First-principles data

We ran EV93 on Cs2RbWF6 in #225 and found that its calculated bandgap energy is 0.00 eV. When TiIrRhIn in #119 (ε_biax = +1% in the (001) plane) is calculated with r2SCAN, the density of states within about 0.2 eV of the Fermi energy is 0.293 states/eV per atom, the average Fermi velocity is 6.144 10⁵ m/s, the energy relative to the unstrained structure is 2.666 meV atom⁻¹ and the average in-plane stress (tensile positive) is 2.769 GPa. We ran r2SCAN on NaBiTi2O6 in Imm2 and found that its theoretical density is 6.092 g/cm³, its lattice parameter a is 5.508 angstrom, its lattice constant b is 7.552 angstrom, its length of lattice vector c is 5.553 angstrom and its average of the 6 shortest interatomic distances from the Ti site is 1.971 angstrom. In the lab, Na0.5Bi0.5TiO3 (alloy, rhombohedral perovskite, R3c) shows a density of 6.01 g/cm³ (ceramic, X-ray density, powder XRD Rietveld). When KAgSbCl6 in #5 (at the lattice parameters of KAgBiCl6) is calculated with PET-MAD-S 1.6 (machine-learned potential) (remark: without LO-TO splitting), the top zone-centre optical mode is 250 cm^-1. When MgPb2Se3 in #164 is calculated with SevenNet-l3i5 (machine-learned potential) (remark: without LO-TO splitting), the top zone-centre optical mode is 216 cm^-1. We ran SCAN on GaY2Ag in #225 (at the lattice parameters of MgY2Ag) and found that its density of states within about 0.2 eV of the Fermi energy is 0.594 states/eV per atom and its average Fermi velocity is 3.753 10⁵ m/s. We ran MACE-MPA-0 (machine-learned potential) on LaTi2Mn3 in #123 and found that its second-order elastic constant C44 is 38.60 GPa, its polycrystalline Poisson's ratio ν (Hill average) is 0.244, its speed of sound (longitudinal, polycrystalline) is 4.436 km/s, its polycrystalline shear wave velocity is 2.580 km/s and its elastic-constant Debye temperature TD is 331.7 K. We ran r2SCAN on calcium ferrite-type SrIn2O4 (uniaxial [001] strain of +2.4%, laterally clamped) and found that its static dielectric constant ε0 is 14.0. Measurements on unstrained SrIn2O4 (Pnma) find a static permittivity of 11.2 (polycrystal, infrared reflectivity). We ran DD-r²SCANH on In2HfCl2Br4 in #12 and found that its calculated lowest direct band-gap energy E_dir is 4.416 eV. We ran SCAN+rVV10 on CaB2ZrO6 in #167 and found that its calculated bandgap energy is 5.08 eV. When Cr2WRh9 in #164 is calculated with r²SCAN-L, the magnetization M is 0.29 μB per atom. When InP in #136 is calculated with r2SCAN, the E − EZB is 71.72 meV atom⁻¹. We ran OFR2 on Sc2PdGa3 in P3m1 and found that its cell volume per atom is 17.7 Å3/atom. When Cs3Cl2I in #164 is calculated with r2SCAN, the calculated lowest direct band-gap energy E_dir is 4.406 eV. We ran r2SCAN on In2Al5As4P3 in #160 (ε_biax = +1% in the (0001) plane) and found that its minimum optical phonon frequency ω_min at the Γ point (imaginary modes negative) is 35.85 cm^-1, its mean clamped-ion dielectric constant is 8.564 and its static refractive index n(0) averaged over directions is 2.926. When Sc3ZrCu2 in #123 (ε_biax = +2.4% in the (001) plane) is calculated with r2SCAN, the calculated bandgap energy is 0.00 eV. We ran AM05 on Mg3Sc2Fe in #123 (remark: without LO-TO splitting) and found that its top zone-centre optical mode is 291 cm^-1. We ran EAM (force field) on AgNi5 in #47 and found that its K0 is 130 GPa. When ordered Cd0.5Zn0.5S in #31 is calculated with HSEsol, the calculated bandgap energy is 2.40 eV. When ZrMnAu4 in #12 is calculated with optPBE-vdW, the ΔEf is -0.36 eV/atom. We ran PBEsol on ZrSiO4 in I41/amd (-1% biaxial strain in the (110) plane) and found that its energy relative to the unstrained structure is 2.347 meV atom⁻¹ and its average in-plane stress (tensile positive) is -3.253 GPa. We ran HSE06 on TaVSi in #74 and found that its density of states within about 0.2 eV of the Fermi energy is 0.393 states/eV per atom. We ran WC on beta-GaN (uniaxial [111] strain of +2.25%, laterally clamped) and found that its energy relative to the unstrained structure is 6.852 meV atom⁻¹ and its stress along the uniaxial loading direction (positive for tension) is 8.419 GPa. When rock-salt InAs in Fm-3m is calculated with r2SCAN, the lattice parameter a is 5.685 angstrom, the theoretical density is 6.859 g/cm³, the mean nearest-neighbor separation is 2.843 angstrom and the average distance from As to its 6 nearest neighbors is 2.843 angstrom. In the lab, InAs (zincblende, F-43m) shows a density of 5.67 g/cm³ (300 K).